DFT results

Compound & Space group & System & Functional & Calculated band gap [eV] & observed \\
\hline
As2Hg3In3PSe3 & Cm & +4.5% biaxial strain parallel to (010) & AM05 & 0.00 & - \\
CN3V4 & Pmm2 & using the Ta4CN3 cell parameters & HSE06 hybrid DFT & 0.00 & - \\
Cu3Se4Ta & P-43m & - & evGW@r²SCAN & 0.80 & band gap = 2.43 eV (powder, optical absorption) \\
YNi4Si & Cmmm & - & HISS & 0.00 & - \\
Cl3F & Cmc21 & - & r²SCAN+D4 & 2.67 & - \\
Cs2Li2SSe & P4mm & - & RS-DDH & 3.94 & - \\
AlCs2H6Li & P-3m1 & - & HSE06 hybrid DFT & 3.75 & - \\
HfSe3TeZr & P3m1 & +1% biaxial strain parallel to (0001) & optPBE-vdW & 0.00 & - \\